First-principles data

chalcopyrite AgGaS₂
functional: r2SCANh
calculated band gap: 2.26 eV
observed: band gap 2.7 eV (77 K, photoluminescence excitation)

Al₂Mo₄O₉ in P321
functional: r2SCAN+U
calculated band gap: 2.86 eV

SiO₂ in Ama2
functional: HSE
calculated band gap: 7.57 eV
observed: SiO2 (phase not stated): band gap 9.0 eV (300 K)

Ba2HfOS3 in Cmcm
functional: r²SCAN
calculated band gap: 2.36 eV

LaYMn₂As₂Te₂ in Pmm2
functional: r2SCAN+rVV10
calculated band gap: 0.36 eV

LiRhS₂ in P3̄m1
functional: r2SCANh
calculated band gap: 1.78 eV

LaPtNbO6 in Pna21
functional: r²SCAN
calculated band gap: 1.57 eV

AgFe₃S₅ in P2₁
functional: HSE
calculated band gap: 1.63 eV

antifluorite Ca₂Ge
functional: HSE
calculated band gap: 1.03 eV

Na₃ZnSn(PO₄)₃ in Cc
functional: HSE
calculated band gap: 4.89 eV

Hg₃(BH₄)₂Te₂ in C2
functional: r2SCANh
calculated band gap: 3.37 eV

Li2AgF6 in P42/mnm
functional: PBE0
calculated band gap: 3.12 eV

TlBaF5 in P212121
functional: evGW0
calculated band gap: 6.01 eV

NbFeGe in P4/nmm
functional: r²SCAN
calculated band gap: 0.00 eV

LiAl₂SiB₆O₁₃(OH)₃ in Cm
functional: HSE
calculated band gap: 7.73 eV

Cs₂K₂LiInSn₃ in Cc
functional: HSE
calculated band gap: 0.93 eV

Cu₂ZnAs₂ in P3m1
functional: r2SCAN+rVV10
calculated band gap: 0.00 eV

Ti₃OsIr in C2/m
functional: r²SCAN
calculated band gap: 0.00 eV

Be₂C in P6₃mc
functional: r2SCANh
calculated band gap: 1.77 eV

AgPdNbO₄ in Pca2₁
functional: r²SCAN
calculated band gap: 0.56 eV

FeSi₂ in Pnma
functional: HSE
calculated band gap: 0.93 eV
observed: FeSi2 (β, Cmce): band gap 0.89 eV (direct, optical absorption)

Mg3(PO4)2·8H2O in C2/c
functional: HSE
calculated band gap: 6.98 eV

VWN₃ in P6̄m2
functional: r²SCAN
calculated band gap: 0.00 eV

SiTeO₅ in P2₁
functional: r2SCAN+rVV10
calculated band gap: 2.71 eV